indium monosulfide (InS) [I4/mmm]
functional: r2SCAN+rVV10
theoretical E_gap: 0.3 eV
experiment: InS (Pnnm): band gap 1.9 eV (single crystal, 300 K, optical measurements)

TaScN₂ [P6₃/mmc]
functional: DFT-HSE06
theoretical E_gap: 0.2 eV

Cd₅PtSc₃ [P-6]
functional: DFT-PBEsol
formation enthalpy: -0.5 eV atom⁻¹

Zr₄C₃O [R-3m]
functional: DFT-r2SCAN
ρ_calc: 6.70 g/cc
energy above the lowest-energy combination of other phases: 43 meV atom⁻¹
cohesive energy (E_coh): 7.55 eV atom⁻¹
density of states at the Fermi energy: 0.35 per eV per atom

thallium(I) borohydride (TlBH₄) [P4/nmm]
functional: r2SCAN+rVV10
atomic volume: 11 Å^3/atom

TcSeS [F-43m]
functional: DFT-r2SCAN
atomic volume: 19 Å^3/atom

Zn₃P₂F₂ [P2]
functional: r2SCAN+rVV10
formation enthalpy: -1.2 eV atom⁻¹

BiAuAs₆P₈ [Pnma]
functional: DFT-r2SCAN
atomic volume: 24 Å^3/atom

zirconium selenite (Zr(SeO₃)₂) [P-3], window: 700 1400
functional: DFT-r2SCAN
wavenumber of the most intense Raman band in the 700–1400 cm⁻¹ region: 714 cm⁻¹
Raman scattering efficiency of the strongest peak in the 700–1400 cm⁻¹ range: 623.3 10⁻⁹ per cm and steradian
total Raman scattering efficiency in the 700–1400 cm⁻¹ range (excluding LO modes): 736.4 10⁻⁹ per cm and steradian
area fraction of the most intense Raman band in the 700–1400 cm⁻¹ range among all bands above 50 cm⁻¹ (excluding longitudinal modes): 41 %
ω_max(Γ) without LO-TO splitting: 943 cm⁻¹

SnB₂O₃F₂ [P31m]
functional: r2SCAN, of the electrons alone, at long wavelengths
birefringence Δn: 0.027
n: 1.822

cesium tetrafluorobromate (CsBrF₄) [I4/mcm]
functional: DFT-HSE06
formation enthalpy: -1.6 eV atom⁻¹

Sn₂ThCa₂As₄ [P-3m1]
functional: r2SCAN+rVV10
ρ_calc: 5.92 g/cc
energy above the lowest-energy combination of other phases: -1 meV atom⁻¹
cohesive energy (E_coh): 4.39 eV atom⁻¹
density of states at the Fermi energy: 0.13 per eV per atom